Computed values

lanthanum rhenium oxide La$_2$ReO$_5$ (I4/m), -1.5% [110] uniaxial strain / PBEsol / cell volume per atom 15 Å³ per atom
scandium indium nitride Sc$_2$InN$_3$ (P$\bar{3}$m1), -1% [0001] uniaxial strain / CHGNet 0.3.0+D3(BJ) (machine-learned potential) / cell volume per atom 12 Å³ per atom
CMoSi (I4mm), biaxially strained by -1.6% in the (001) plane / PBEsol / cell volume per atom 11 Å³ per atom
α-Sn (Fd-3m) / PET-OMat-S (machine-learned potential) / cell volume per atom 37 Å³ per atom; vs experiment: volume 34.19 Å³/atom (diffraction)
NbVZn6 (P4/mmm), +3% biaxial strain in the (001) plane / SevenNet-0 (machine-learned potential) / cell volume per atom 15 Å³ per atom
CuPt-ordered InAs$_{0.5}$Sb$_{0.5}$ / SevenNet-l3i5 (machine-learned potential) / cell volume per atom 33 Å³ per atom
ordered Zr$_{0.25}$Ti$_{0.75}$O$_2$ (C222) / PBE / cell volume per atom 12 Å³ per atom
Zn3HgTe4 (R3m) / PBE / cell volume per atom 31 Å³ per atom
Lu2Fe2In (P4/mbm) / PBE / cell volume per atom 20 Å³ per atom
Zn2CdWO6 (Imm2) / r2SCAN / cell volume per atom 15 Å³ per atom
ordered Si$_{0.5}$Ge$_{0.5}$ (P3m1) / r2SCAN / cell volume per atom 21 Å³ per atom
ordered Hf$_{0.25}$Zr$_{0.25}$Ti$_{0.5}$Si (Pm) / PET-OMat-S (machine-learned potential) / cell volume per atom 16 Å³ per atom
ordered AlP$_{0.75}$As$_{0.25}$ (Cm) / GFN1-xTB (tight binding) / cell volume per atom 21 Å³ per atom
C$_2$MoSi (R3m), biaxially strained by +2.4% in the (10$\bar{1}$0) plane / PBE / cell volume per atom 12 Å³ per atom
Cl$_2$PPbSc (P$\bar{6}$m2) / rVV10 / cell volume per atom 34 Å³ per atom
mercury chloride HgCl$_2$ (R$\bar{3}$m) / vdW-DF-C09 / cell volume per atom 25 Å³ per atom; vs experiment: HgCl2 (Pnma): volume 27.37 Å³/atom (diffraction)
B$_3$CTi$_4$ (Pm), biaxially strained by +1.6% in the (001) plane / PBE / cell volume per atom 11 Å³ per atom
ordered Mg$_{0.5}$Cd$_{0.5}$TiO$_3$ (R3), +1.2% [1$\bar{1}$00] uniaxial strain / SevenNet-l3i5 (machine-learned potential) / cell volume per atom 11 Å³ per atom
cadmium nickel oxide CdNiO$_2$ (P3m1) / PBEsol / cell volume per atom 13 Å³ per atom
SnCSi6 (P-42m), +0.75% uniaxial strain along [001] / SevenNet-l3i5 (machine-learned potential) / cell volume per atom 19 Å³ per atom
anatase-type O$_2$Zr (I4$_1$/amd), biaxially strained by +1.5% in the (001) plane / SCAN / cell volume per atom 15 Å³ per atom; vs experiment: unstrained O2Zr (P21/c): volume 11.70 Å³/atom (diffraction)
β-O$_6$P$_2$Zn, +0.5% [010] uniaxial strain / PBEsol / cell volume per atom 13 Å³ per atom; vs experiment: unstrained O6P2Zn (Cc): volume 13.17 Å³/atom (293 K, diffraction)
Mg2PBr (R3m) / SevenNet-l3i5+D3(BJ) (machine-learned potential) / cell volume per atom 26 Å³ per atom
ordered Sn$_{0.75}$Si$_{0.25}$ (R3m) / PBE / cell volume per atom 32 Å³ per atom